First-principles data

compound & symmetry & system & functional & remark & maximum zone-center phonon frequency (no LO-TO splitting) [1/cm] & experimental value \\
\hline
hexagonal AsAuBa & P63/mmc & - & GGA-PBEsol & without LO-TO splitting & 152 & - \\
CsCl-type MgPd & Pm-3m & - & LDA & without LO-TO splitting & 257 & - \\
half-Heusler GePtTi & F-43m & at 3 GPa & PET-OMAD-S (machine-learned potential) & without LO-TO splitting & 255 & - \\
orthorhombic HfPtSi & Pnma & - & PET-OMAD-S (machine-learned potential) & without LO-TO splitting & 381 & - \\
BN & F-43m & -4.5% biaxial strain in the (001) plane, other dimensions held & GFN1-xTB (tight binding) & without LO-TO splitting & 1125 & unstrained BN (zinc blende, F-43m): highest zone-centre phonon = 1055 cm⁻¹ (UV Raman) \\
cubic AlCuRu & F-43m & - & PET-OMAD-S (machine-learned potential) & without LO-TO splitting & 292 & - \\
cubic NbRuTaW & F-43m & - & r²SCAN & without LO-TO splitting & 250 & - \\
SeZn & - & -1.5% biaxial strain in the (001) plane & GGA-PBEsol & without LO-TO splitting & 215 & unstrained SeZn (zinc blende, F-43m): highest zone-centre phonon = 205 cm⁻¹ (powder, 300 K, Raman scattering) \\